First-principles data

Q: What does r²SCAN give for CGe3Si8 (Cm)?
A: The V/N is 19.9 Å³/atom.

Task: estimate the HSE result for GaScN2 (P3m1) (on the lattice of GaAlN2).
Answer: calculated lowest direct band-gap energy E_dir 4.540 eV

Task: estimate the HSE06@PBE result for MgAl2HfO6 (P4/mmm).
Answer: calculated lowest direct band-gap energy E_dir 4.704 eV

Task: estimate the GGA-PBEsol result for AlGaIn3N5 (R3m).
Answer: V/N 13.6 Å³/atom

In the lab, Nb (Im-3m) shows a bulk modulus of 171 GPa (isothermal, K' fixed at ultrasonic value, high-pressure X-ray diffraction).
Q: What does optB86b-vdW give for body-centered cubic columbium?
A: The B0 is 180 GPa.

Task: estimate the GGA-PBE result for a 2D form of Bi2BrCl4I (+0.5% biaxial strain in its plane).
Answer: effective mass of electrons 0.69 m_e

Q: What does PW91 give for Co2NiPdPt2 (C2/m) (remark: doubtful: it includes the strain energy of another functional's geometry)?
A: The E_f is -0.04 eV/atom.

Task: estimate the PET-OMat-S (machine-learned potential) result for Cd2MgSeTe2 (P3m1) (-2.4% uniaxial strain along [1-100]).
Answer: V/N 32.9 Å³/atom

Task: estimate the LDA result for Re4S3Se2Te3 (P3m1) (remark: doubtful: it includes the strain energy of another functional's geometry).
Answer: E_f -0.09 eV/atom

Task: estimate the GFN1-xTB (tight binding) result for ordered Ge0.75Si0.25 (R3m) (-2% biaxial strain in the (10-10) plane).
Answer: lowest zone-center optical phonon frequency (negative if imaginary) 51.92 cm^-1

Task: estimate the GGA-PBE result for MnO3Ru (R3c) (-2% biaxial strain in the (0001) plane).
Answer: total magnetic moment per atom 0.60 μB per atom

Task: estimate the rVV10 result for titanium(III) oxide chloride (Pmmn) (-3% biaxial strain in the (001) plane) (remark: doubtful).
Answer: strain energy 16.78 meV/atom

Q: What does GLLB-SC give for CdMoO6Te (P-42_1m) (-4.5% biaxial strain in the (001) plane, other dimensions held)?
A: The directionally averaged hole effective mass (harmonic mean) is 3.212 m_e.

Task: estimate the MACE-MPA-0 (machine-learned potential) result for BaHfLa2O6 (P2_1/c) (remark: without LO-TO splitting).
Answer: top zone-centre optical mode 630 cm^-1

Task: estimate the GGA-PBEsol result for ordered Sc0.75In0.25N (R-3m).
Answer: E_f -1.51 eV/atom

Measurements on MgS (Fm-3m) find a volume of 17.61 Å³/atom (diffraction).
Q: What does r²SCAN+D3(BJ)-ATM give for rock-salt magnesium monosulfide?
A: The V/N is 17.4 Å³/atom.

Task: estimate the LDA result for Fe3Mn (P4/mmm).
Answer: total magnetic moment per atom 1.68 μB per atom

Q: What does PBE+U give for BaCo4InO7 (Cmc21)?
A: The max. atomic spin moment ms is 2.910 μB.

Task: estimate the GGA-PBEsol result for GaO3Sc (R3c) (on the lattice of ScAlO3).
Answer: directionally averaged hole effective mass (harmonic mean) 1.944 m_e

Task: estimate the optB88-vdW result for TiMo2ReS8 (Imm2).
Answer: E_f -1.14 eV/atom

As measured, ZnTiO3 (R-3) has a density of 5.16 g/cm³.
Task: estimate the PBE+D3(BJ) result for ZnTiO3 (C2/m).
Answer: volumetric mass density 4.663 g/cc, average nearest-neighbor distance ⟨dNN⟩ 1.917 Å, cell parameter a 14.00 Å, unit-cell parameter b 2.963 Å, c-axis length 5.602 Å and angle between the a and c axes of the conventional cell 98.70 degrees

Task: estimate the GGA-PBE result for Mo2NbW (Cmm2) (-1.5% uniaxial strain along [100]).
Answer: cell parameter a 3.145 Å, unit-cell parameter b 4.545 Å, c-axis length 9.098 Å, volumetric mass density 11.97 g/cc, average nearest-neighbor distance ⟨dNN⟩ 2.727 Å and minimum distance from Nb to its nearest neighbors 2.763 Å

In the lab, unstrained LaAlO3 (perovskite, R-3c) shows a band gap of 5.6 eV.
Q: What does GW (G0W0 from PBE) give for cubic lanthanum aluminium oxide (+0.8% biaxial strain in the (001) plane)?
A: The calculated lowest direct band-gap energy E_dir is 4.871 eV.

Task: estimate the rev-vdW-DF2 result for AsClGaIn (P3m1).
Answer: D(E) averaged from about 0.2 eV below to about 0.2 eV above EF 0.261 states/eV per atom

Q: What does LDA give for rock-salt CsBr (Fm-3m) (remark: doubtful)?
A: The directionally averaged hole effective mass (harmonic mean) is 1.342 m_e.

Q: What does LDA give for a 2D form of Nb4SSe4Te3 (+0.8% uniaxial strain along a shortest lattice vector)?
A: The average nearest-neighbor distance ⟨dNN⟩ is 2.563 Å, the separation of the outermost nuclei along the surface normal is 3.545 Å, the minimum distance from Se to its nearest neighbors is 2.553 Å, the longest Se–X distance (X = first-shell neighbor) is 2.587 Å and the in-plane strain perpendicular to the loading direction is -0.020 %.

In the lab, unstrained Li3N (P6/mmm) shows a refractive index of 2.12 (at 589 nm).
Task: estimate the GGA-PBE result for trilithium nitride (P6/mmm) (+1% biaxial strain in the (0001) plane) (remark: doubtful).
Answer: ε∞ (isotropic average) 5.869 and zero-frequency electronic refractive index (directional average) 2.423

Task: estimate the GGA-PBEsol result for HfIrSi (P-62m) (remark: without LO-TO splitting).
Answer: top zone-centre optical mode 403 cm^-1

Experiment gives Ga2S3 (monoclinic, Cc) a density of 3.7 g/cm³ (298 K).
Q: What does GGA-PBE give for digallium trisulfide (R-3c)?
A: The volumetric mass density is 4.178 g/cc, the average nearest-neighbor distance ⟨dNN⟩ is 2.414 Å, the cell parameter a is 6.211 Å, the c-axis length is 16.82 Å and the mean Ga-site bond distance (CN = 6) is 2.491 Å.

Q: What does r²SCAN+rVV10 give for Al2AsGa2N3 (P3m1) (+2% uniaxial strain along [11-20])?
A: The calculated band gap Eg is 0.00 eV.

Q: What does PBEsol+U give for Mg4SnSiO8 (F-43m)?
A: The effective mass of electrons is 0.33 m_e.

Task: estimate the GW (G0W0 from LDA) result for ordered Hf0.5Zr0.5O2 (P-4m2) (-3% uniaxial strain along [001], other dimensions held).
Answer: calculated band gap Eg 5.82 eV